Computed values

crystal & symmetry & theory & cell volume per atom [Å^3/atom] & expt. \\
\hline
In2TeSe & R3m & r2SCAN+D3(BJ) & 32.7 & - \\
SnNiCu2 & Cmcm & AM05 & 13.4 & SnNiCu2 (Fm-3m): volume = 13.26 Å³/atom (diffraction) \\
V2CN & P4/mmm & DFT-LDA & 8.4 & - \\
NbTaC2 & P4/mmm & GGA-PBEsol & 11.0 & - \\